At the r²SCAN level, pyrochlore calcium pyrotantalate (+0.5% uniaxial strain along [110]) shows an average electron effective mass of 0.71 m₀. According to LDA, NiRe2O8 (space group P-3) (spins up-up-down) has a largest single-site spin moment (m_max) of 1.540 μB and a magnetic energy difference E − E(FM start) of 0.072 meV per Ni atom. According to RPA@r2SCAN, LaInH6 (space group R-3m) has a formation enthalpy of 0.08 eV per atom. At the r²SCAN level, TiVO3 (space group R3c) (remark: not the ground state) shows a calculated density of 4.692 g/cm3, a mean NN distance of 1.944 angstrom, a lattice parameter a of 5.045 angstrom, a lattice parameter c of 14.14 angstrom and a ⟨d⟩ from the V site to its 6 NNs of 2.070 angstrom. At the PBEsol+SOC level, yttrium hexaboride (space group Pm-3m) (+1% uniaxial strain along [111]) shows a N(E) within ~0.2 eV of E_F of 0.123 states/eV per atom. At the B1WC level, CrMn2Cl6 (space group C2/m) shows a largest single-site spin moment (m_max) of 4.533 μB. At the SOGGA level, Pb4SSe3 (space group Cmmm) (remark: doubtful: the gap is so narrow that the bands may be crossed or inverted) shows a calculated direct gap E_g,dir of 0.023 eV. According to PET-MAD-S 1.6 (machine-learned potential), cubic perovskite cesium lead bromide has a VRH shear modulus G of 8.35 GPa, a VRH-averaged elastic modulus E of 21.98 GPa, an elastic stiffness constant C11 of 44.29 GPa, an elastic stiffness constant C12 of 7.71 GPa, an elastic stiffness constant C44 of 4.64 GPa and an isotropic Poisson ratio (VRH) of 0.316. Experimentally, it has a C44 of 2.45 GPa (at 420 K, by inelastic neutron scattering, on a single crystal). Experimentally, CsPbBr3 (Pnma) has a Young's modulus of 15.8 GPa. According to HSE06, CrCu3Te4 (space group P-43m) has a magnetization M of 0.19 μ_B/atom. According to PET-OMat-S (machine-learned potential), IrRhZnGa (space group F-43m) has a softest optical mode frequency at q = 0 (negative if unstable) of 150.1 cm⁻¹. According to MACE-MPA-0 (machine-learned potential), Ag7Ga (space group Fmmm) has a softest optical mode frequency at q = 0 (negative if unstable) of 53.80 cm⁻¹. At the HSE06 level, germanium disulfide (space group I-42d) (+1% biaxial strain in the (100) plane) (remark: doubtful) shows an average electron effective mass of 0.73 m₀. According to SevenNet-l3i5 (machine-learned potential), Ca6IrO (space group P-31m) has a mean atomic volume of 33.0 Å^3/atom. According to PBEsol, TeSe3O (space group P1) (+1.5% biaxial strain in the (001) plane) has a longest Se bond length in the first coordination shell of 2.796 angstrom and a strain component in the direction normal to (001) of -0.647 %. According to r²SCAN, Hf2VSn (space group P4/mmm) has a mean atomic volume of 19.5 Å^3/atom. At the PBEsol+DMFT level, CaFeSi2 (space group Cmcm) (on the lattice of CaFeGe2) shows a largest persistent d-electron local moment in the paramagnet of 1.093 μB, a largest instantaneous d-shell magnetic moment of 1.952 μB and a m*/m_band of 2.133.